crystal; symmetry; method; remark; ΔEf [eV per atom]; experiment
SrMgLi₂Ga₂; P-3m1, no. 164; OFR2; doubtful: it includes the strain energy of another functional's geometry; -0.27; -
CoAu3Cu; C2/c; PBEsol; not the ground state; 0.14; -
SrPdSb₂O₆; R3, no. 146; LDA; -; -1.63; -
Ta2Mo2AgCu3; P4mm; PBEsol; -; 0.22; -
Hf₄CN; Cmmm, no. 65; PBEsol; -; -1.04; -
La2FeTe; R-3m; LDA; doubtful: it includes the strain energy of another functional's geometry; -0.31; -
InAsF6; R-3; RPA@r2SCAN; -; -2.23; -
KSb; P2₁/c, no. 14; revTPSS; doubtful: it includes the strain energy of another functional's geometry; -0.46; formation enthalpy -83 kJ/mol (298 K, thermochemical tables)
LuFeNSe; P4/mmm, no. 123; r2SCAN; not the ground state; -0.71; -
Au₇Li; I4/mmm, no. 139; BEEF-vdW; -; -0.17; -
Ca₃MnBi₂O₉; P-3m1, no. 164; PBEsol; -; -1.82; -
BaPt₂Si; Pmmn, no. 59; optPBE-vdW; -; -0.82; -
Zr₅Se₄; I4/m, no. 87; r2SCAN+SOC; -; -1.29; -
cubic CaVO₃; -; LDA; doubtful: it includes the strain energy of another functional's geometry; -3.17; -
LiRuPb₂O₆; I4/m, no. 87; r2SCAN; -; -1.28; -
Ba₂SrRhSe₆; Fm-3m, no. 225; PBEsol; -; -1.03; -
MgSc₄Ir₂; R-3m, no. 166; MS2; doubtful: it includes the strain energy of another functional's geometry; -0.58; -
NbCo₂Ag; Fm-3m, no. 225; RPA@PBEsol; doubtful: it includes the strain energy of another functional's geometry; 0.15; -
Li₂MgBr₄; Cmmm, no. 65; PBEsol; -; -1.67; -
W₅Te₈; C2/m, no. 12; MACE-MPA-0 (machine-learned potential); -; 0.11; -
VWS₂Se₂; P-3m1, no. 164; r2SCAN+D3(BJ); -; -0.89; -
BaAg₂TlSe₄; I-42m, no. 121; r2SCAN; -; -0.75; -
Mo5Ge; Cmmm; BEEF-vdW; -; 0.05; -
In₂Ga₂SeTe₃; R3m, no. 160; AM05; doubtful: it includes the strain energy of another functional's geometry; -0.30; -
UAg₂Ge₂; I4/mmm, no. 139; HSE06; doubtful: it includes the strain energy of another functional's geometry; -0.30; -
Hf₃PtS₄Te₄; R3m, no. 160; MACE-MPA-0 (machine-learned potential); -; -0.96; -
CdSb2; P-3m1; PET-OMat-S (machine-learned potential); -; 0.06; -
Mg3Y4Sn; R-3m; r2SCAN-L; doubtful: it includes the strain energy of another functional's geometry; -0.31; -
Al4NP2Sb; Ima2; AM05; doubtful: it includes the strain energy of another functional's geometry; -0.34; -
LiAu₂; Fd-3m, no. 227; LDA; -; -0.30; -
CdZnSiO₄; P2/m, no. 10; LDA; doubtful: it includes the strain energy of another functional's geometry; -2.08; -
BaSrGe₂Se₄; P2/m, no. 10; PBEsol; -; -1.05; -